Computed values

According to rev-vdW-DF2, PbSnCS in #160 (remark: doubtful) has a density of electronic states g(E) within roughly 0.2 eV on either side of the Fermi level of 0.130 states/eV per atom.
According to PBEsol, MnInO3 in #160 (remark: not the ground state) has a density of electronic states g(E) within roughly 0.2 eV on either side of the Fermi level of 0.171 states/eV per atom, an electron spin polarization in an energy window around E_F of -11.88 % and a highest spin moment of any atom of 3.381 Bohr magnetons. When MnInO3 (hexagonal manganite, P63cm) is measured, the ordered moment is 3.25 μB (for Mn, 1.5 K, neutron powder diffraction).
At the PBE level, PdCoGaAl in #99 shows a density of electronic states g(E) within roughly 0.2 eV on either side of the Fermi level of 0.442 states/eV per atom, a mean Fermi speed of 5.405 10⁵ m/s, an electron spin polarization in an energy window around E_F of 13.48 % and a highest spin moment of any atom of 0.501 Bohr magnetons.
At the PBE level, Pd2Zn in #63 (under an applied pressure of 8 GPa) shows a density of electronic states g(E) within roughly 0.2 eV on either side of the Fermi level of 0.403 states/eV per atom.
At the rev-vdW-DF2 level, WTaSe2Te2 in P-6m2 (+1.6% uniaxial strain along [1-100]) shows a density of electronic states g(E) within roughly 0.2 eV on either side of the Fermi level of 0.549 states/eV per atom, an energy difference ΔE with respect to the unstrained lattice of 2.299 meV per atom and a tension-positive uniaxial stress of 2.070 GPa.
At the LDA level, PdAg3 in I4/mmm shows a density of electronic states g(E) within roughly 0.2 eV on either side of the Fermi level of 0.288 states/eV per atom and a mean Fermi speed of 9.924 10⁵ m/s.
At the WC level, Ag4InBi in #187 (under an applied pressure of 8 GPa) shows a density of electronic states g(E) within roughly 0.2 eV on either side of the Fermi level of 0.308 states/eV per atom.
According to PBE, LaYRu4Sb4 in #12 (+1.5% uniaxial deformation along [001], cell otherwise fixed) has a density of electronic states g(E) within roughly 0.2 eV on either side of the Fermi level of 0.482 states/eV per atom, an energy difference ΔE with respect to the unstrained lattice of 2.392 meV per atom and a tension-positive uniaxial stress of 2.490 GPa.
According to PBEsol, Si3Sn in Fm-3m has a density of electronic states g(E) within roughly 0.2 eV on either side of the Fermi level of 0.527 states/eV per atom and a mean Fermi speed of 12.91 10⁵ m/s.
According to LDA, Pd2NiPtGe4 in #6 (under biaxial strain of -2.4% in the (001) plane) has a density of electronic states g(E) within roughly 0.2 eV on either side of the Fermi level of 0.337 states/eV per atom, an energy difference ΔE with respect to the unstrained lattice of 11.15 meV per atom and an average in-plane stress (tensile positive) of -5.066 GPa.
According to PBEsol, PdNiGeSi in #6 (strained +5.4% in shear between [100] and [010]) has a density of electronic states g(E) within roughly 0.2 eV on either side of the Fermi level of 0.264 states/eV per atom.
At the LDA level, MoSbI in #187 shows a density of electronic states g(E) within roughly 0.2 eV on either side of the Fermi level of 1.077 states/eV per atom.
At the PBEsol level, ordered Ni3Ga0.5Al0.5 in #123 (under biaxial strain of +2% in the (001) plane) shows a density of electronic states g(E) within roughly 0.2 eV on either side of the Fermi level of 0.942 states/eV per atom, an electron spin polarization in an energy window around E_F of -40.09 %, a highest spin moment of any atom of 0.257 Bohr magnetons, an energy difference ΔE with respect to the unstrained lattice of 5.223 meV per atom and an average in-plane stress (tensile positive) of 3.634 GPa.
At the PBE level, W6PtAl in Pm-3 shows a density of electronic states g(E) within roughly 0.2 eV on either side of the Fermi level of 0.420 states/eV per atom.
At the PBE level, a nanosheet of Sn2CrWTe6 shows a density of electronic states g(E) within roughly 0.2 eV on either side of the Fermi level of 0.752 states/eV per atom, an electron spin polarization in an energy window around E_F of -13.31 % and a highest spin moment of any atom of 2.744 Bohr magnetons.
According to r2SCAN, Re3B in #63 (under an applied pressure of 6 GPa) has a density of electronic states g(E) within roughly 0.2 eV on either side of the Fermi level of 0.518 states/eV per atom.
At the r2SCAN level, PtPdNi2Si4 in Pm (-3.6% biaxial strain in the (010) plane, other dimensions held) shows a density of electronic states g(E) within roughly 0.2 eV on either side of the Fermi level of 0.281 states/eV per atom.
According to PBE+D3, Ag6ZnSn in Pmm2 (at 10 GPa) has a density of electronic states g(E) within roughly 0.2 eV on either side of the Fermi level of 0.308 states/eV per atom.
According to PBE, Na in #229 has a density of electronic states g(E) within roughly 0.2 eV on either side of the Fermi level of 0.462 states/eV per atom, a mean Fermi speed of 10.68 10⁵ m/s, a G_VRH of 2.70 GPa, a Hill Young's modulus E_H of 7.25 GPa, a single-crystal elastic constant C11 of 8.66 GPa and a single-crystal elastic constant C12 of 7.28 GPa. Measurements on Na (Im-3m) find a shear modulus of 2.53 GPa, a Young's modulus of 6.8 GPa (bcc, 298 K), a C11 of 7.59 GPa (bcc) and a C12 of 6.2 GPa (bcc, 298 K).
At the PBEsol level, SrSbO3 in Pm-3m shows a density of electronic states g(E) within roughly 0.2 eV on either side of the Fermi level of 0.141 states/eV per atom.
At the PBE level, rock-salt TiN ((111) in-plane biaxial strain of +2.4%, no out-of-plane cell relaxation) shows a density of electronic states g(E) within roughly 0.2 eV on either side of the Fermi level of 0.437 states/eV per atom, a mean Fermi speed of 6.809 10⁵ m/s, an energy difference ΔE with respect to the unstrained lattice of 21.98 meV per atom and an average in-plane stress (tensile positive) of 14.25 GPa.
At the r2SCAN level, Ti2CSi in R-3m shows a density of electronic states g(E) within roughly 0.2 eV on either side of the Fermi level of 0.433 states/eV per atom and a mean Fermi speed of 4.403 10⁵ m/s.
At the r2SCAN level, hcp Sr shows a density of electronic states g(E) within roughly 0.2 eV on either side of the Fermi level of 1.276 states/eV per atom and a mean Fermi speed of 3.324 10⁵ m/s.
According to LDA, TaNb2C3 in #71 has a density of electronic states g(E) within roughly 0.2 eV on either side of the Fermi level of 0.340 states/eV per atom.